MgLa₂BiO₆ [R-3] (at a pressure of 12 GPa) was studied in PW91, where its electronic DOS in a window of about ±0.2 eV centered on the Fermi energy equals 0.436 states/eV per atom.
Sb₄SSe₂Te₃ [Cm] (biaxially strained by +2% in the (001) plane) was studied in PBE+D3(BJ), where its volume per atom equals 29.0 Å³/atom.
Within PBE, delafossite AuAlO₂ [R-3m] (at a pressure of 1.5 GPa) is found to have a relative volume change of -1.078 %.
As measured, GaP (F-43m) has a Poisson's ratio of 0.244 (isotropic average of measured elastic constants), a longitudinal speed of sound of 6.32 km/s (298 K) and a transverse speed of sound of 3.75 km/s. As measured, GaP (zincblende, F-43m) has a hardness of 940 kgf/mm² and a Debye temperature of 468 K. Within PET-MAD-S 1.6+D3(BJ) (machine-learned potential), wurtzite GaP [P6₃mc] is found to have a stiffness matrix element C44 of 41.95 GPa, a polycrystalline Poisson's ratio ν (Hill average) of 0.244, an empirical Vickers hardness estimate of 7.717 GPa, a polycrystalline longitudinal elastic wave velocity v_l of 5.999 km s⁻¹, a transverse sound velocity v_t of the polycrystalline aggregate of 3.491 km s⁻¹ and a Θ_D (elastic) of 425.2 K.
NiPd [P-6m2] was studied in EAM (force field), where its bulk elastic modulus equals 152 GPa.
GaAl₂As₃ [P3m1] was studied in CHGNet 0.3.0 (machine-learned potential), where its volume per atom equals 23.6 Å³/atom.
In experiments on LuSBr (Pmmn), the density is 5.67 g/cm³ (FeOCl type, X-ray density). LuSBr [Pmmn] was studied in rev-vdW-DF2, where its mass density equals 5.742 g/cm^3, its mean nearest-neighbour distance equals 2.690 Å, its cell length a equals 3.931 Å, its b equals 5.270 Å, its length of lattice vector c equals 8.010 Å and its average Lu-site bond length (6 nearest neighbors) equals 2.698 Å.
Within PBEsol, a sheet of W2MoS6 (+1.2% uniaxial strain along a shortest lattice vector) is found to have a total energy per atom referenced to zero strain of 1.635 meV per atom and an in-plane uniaxial stress (+ tensile, − compressive) of 1.632 N/m.
W₅Co [Cmmm] (at a pressure of 5 GPa) was studied in PBEsol, where its maximum first-shell bond length around tungsten equals 3.152 Å and its relative volume change equals -1.604 %.
Within SevenNet-0 (machine-learned potential), NbCo2Ru [P4/mmm] is found to have a bulk elastic modulus of 224 GPa.
hcp Cu was studied in revPBE (remark: without LO-TO splitting), where its highest Γ-point phonon frequency equals 251 1/cm.
SiGe [P3m1] (+1.6% biaxial strain in the (0001) plane, other dimensions held) was studied in GW (G0W0@PBE), where its theoretical direct band gap equals 0.727 eV.